Simulation summary

Ca2GaTaO6 in #87 | DFT (PBEsol) | volume: 11.5 Å³/atom
AsVO4 in #63 | SevenNet-0 (machine-learned potential) | volume: 12.5 Å³/atom
IrCoSi2 in #4 | DFT (PBE) | volume: 12.3 Å³/atom
ordered AlP0.75As0.25 in #38 | GFN1-xTB (tight binding) | volume: 21.4 Å³/atom
TiO2 in P3121 | PET-OMat-S (machine-learned potential) | volume: 20.2 Å³/atom; vs experimental value: TiO2 (P42/mnm): volume = 10.39 Å³/atom (300 K, diffraction)
Ca2MgNi3H9 in #164 | DFT (PBEsol) | volume: 8.0 Å³/atom
Bi4SSe3Te2 in C2/m | PBE+D4 | volume: 29.9 Å³/atom
SrIn2As2 in P63/mmc | PET-OMAD-S (machine-learned potential) | volume: 27.9 Å³/atom
Bi2Sb2TeSe5 in Pm | PBE+D3(BJ) | volume: 28.1 Å³/atom
TaNbMoWSe8 in #25 | GFN1-xTB (tight binding) | volume: 18.7 Å³/atom
tetragonal bismuth oxychloride | vdW-DF-cx | volume: 18.4 Å³/atom; vs experimental value: volume = 18.49 Å³/atom (293 K, diffraction)
LaYN2 in #123 | DFT (PBEsol) | volume: 16.3 Å³/atom
PdCoOSe in #160 | PET-MAD-S 1.6 (machine-learned potential) | volume: 13.8 Å³/atom
PtNiAl2 in I4/mmm | DFT (PBEsol) | volume: 13.2 Å³/atom
LiPbN in #131 | vdW-DF-C09 | volume: 17.2 Å³/atom
NaSnN in #186 | MACE-MPA-0+D3(BJ) (machine-learned potential) | volume: 17.2 Å³/atom; vs experimental value: volume = 17.44 Å³/atom (220 K, diffraction)
Li4Ag2BiSb in #115 | DFT (r2SCAN) | volume: 18.8 Å³/atom
In3P2As in #156 | DFT (r2SCAN) | volume: 26.6 Å³/atom
LaB5P in #99 | PET-OMat-S (machine-learned potential) | volume: 11.8 Å³/atom
ordered Hf1.5Zr1.5O in #150 | DFT (PBEsol) | volume: 17.0 Å³/atom
TiGe in #194 | DFT (LDA) | volume: 20.2 Å³/atom
Ba2Bi3 in Immm | PET-OMat-S (machine-learned potential) | volume: 39.8 Å³/atom; vs experimental value: volume = 38.43 Å³/atom (293 K, diffraction)
PdAu2 in Cmcm | DFT (PBE) | volume: 17.0 Å³/atom
Co3Cu in #221 | DFT (PBEsol) | volume: 10.8 Å³/atom